[DFT (PBEsol)] cubic lead hafnium oxide: volume = 14.0 A^3/atom; vs lab value: PbHfO3 (Pbam): volume = 14.10 Å³/atom (100 K, diffraction)
[r2SCAN meta-GGA] Fe5Pd2PtNi2 in P4mm, on the lattice of Fe5Co2PtNi2: mean nearest-neighbor separation = 2.488 Å, average of the 12 shortest interatomic distances from the Pd site = 2.631 Å